How well do first-principles methods describe rock-salt KCl (Fm-3m)?

Formation energy. Calculations give -2.086 eV/atom with hybrid DFT (HSE06), -2.099 eV/atom with HSEsol, -2.238 eV/atom with DFT (r2SCAN), -2.288 eV/atom with PBE+D3(BJ), -2.007 eV/atom with SevenNet-l3i5 (machine-learned potential), -2.151 eV/atom with vdW-DF3-opt2, -2.001 eV/atom with DFT (PBEsol), -2.095 eV/atom with MS2, -2.142 eV/atom with DFT (LDA), -1.999 eV/atom with DFT (PBE), -2.256 eV/atom with SCAN, -2.097 eV/atom with PBE0, -2.248 eV/atom with r2SCANh and -2.017 eV/atom with revTPSS. Measurements give -436.5 kJ/mol, or -2.262 eV/atom (formation enthalpy, 298 K), -437 kJ/mol, or -2.26 eV/atom (formation enthalpy, 298 K), -436.75 kJ/mol, or -2.2633 eV/atom (formation enthalpy, 298.15 K) and -435.9 kJ/mol, or -2.259 eV/atom (formation enthalpy, sylvite, 298 K).

Transverse speed of sound. Calculations give 2.3 km/s with optB88-vdW, 2.38 km/s with SCAN, 2.22 km/s with PBEsol+SOC, 2.293 km/s with DFT (r2SCAN), 2.21 km/s with BLYP, 2.27 km/s with optB86b-vdW, 2.205 km/s with DFT (PBE), 2.185 km/s with WC, 2.22 km/s with DFT (PBEsol), 2.315 km/s with DFT (LDA), 2.191 km/s with PBE+D3, 2.33 km/s with vdW-DF2, 2.17 km/s with revPBE+D3 and 2.29 km/s with rev-vdW-DF2. In the lab it is 2.19 km/s (isotropic average) and 2.175 km/s (295 K, Voigt-Reuss-Hill average of measured elastic constants).

Highest zone-center phonon (calculated without LO-TO splitting). Calculations give 147 cm⁻¹ with vdW-DF2, 147 cm⁻¹ with rev-vdW-DF2, 144 cm⁻¹ with r2SCAN0, 162.4 cm⁻¹ with DFT (LDA), 145.3 cm⁻¹ with WC, 139 cm⁻¹ with vdW-DF-cx, 126.4 cm⁻¹ with DFT (PBE), 130 cm⁻¹ with BEEF-vdW, 131 cm⁻¹ with PBE0, 141 cm⁻¹ with MS2, 141 cm⁻¹ with HSEsol, 139.2 cm⁻¹ with DFT (PBEsol), 136 cm⁻¹ with PET-OMAD, harmonic, on a structure that the potential relaxed and DFT didn't and 147.3 cm⁻¹ with DFT (r2SCAN). Measurements give 145.4 cm⁻¹.

Grüneisen parameter at 300 K. Calculations give 1.603 with DFT (PBE), 1.633 with PET-OMAD-S (machine-learned potential), 1.583 with DFT (PBEsol) and 1.527 with DFT (LDA). Measurements give 1.45 (halite), 1.44 (298 K, thermodynamic Grüneisen parameter) and 1.46 (high-temperature plateau, approximate, not corrected to fixed volume).

C12. Calculations give 6.33 GPa with DFT (PBE), 4 GPa with revPBE+D3, 4.9 GPa with optB86b-vdW, 5.7 GPa with DFT (r2SCAN), 6.8 GPa with DFT (LDA), 6.4 GPa with hybrid DFT (HSE06), 6.2 GPa with HSEsol, 6.2 GPa with PET-OMAD-S (machine-learned potential), 7.91 GPa with PET-OMat-S (machine-learned potential), 5.7 GPa with r2SCAN+D4, 6.14 GPa with DFT (PBEsol), 6.4 GPa with SCAN, 5.06 GPa with PBE+D3(BJ) and 6.3 GPa with PBE0. Experiment gives 6.6 GPa (single crystal, 300 K, adiabatic) and 6.9 GPa (295 K).

Electron mass. Calculations give 0.446 m_e with PW91, 0.412 m_e with DFT (LDA), 0.441 m_e with WC, 0.447 m_e with SCAN, 0.446 m_e with r2SCAN+D3(BJ), 0.446 m_e with PBE+D3(BJ), 0.448 m_e with PBE+SOC, 0.499 m_e with GLLB-SC, 0.437 m_e with DFT (PBEsol), 0.45 m_e with r2SCAN+rVV10, 0.449 m_e with optB88-vdW, 0.45 m_e with DFT (r2SCAN), 0.455 m_e with DFT (PBE) and 0.448 m_e with r2SCAN+D4. Experiment gives 0.922 m_e (polaron mass, cyclotron resonance), 0.9 m_e (polaron mass, approximate, cyclotron resonance) and 0.92 m_e (polaron, cyclotron resonance).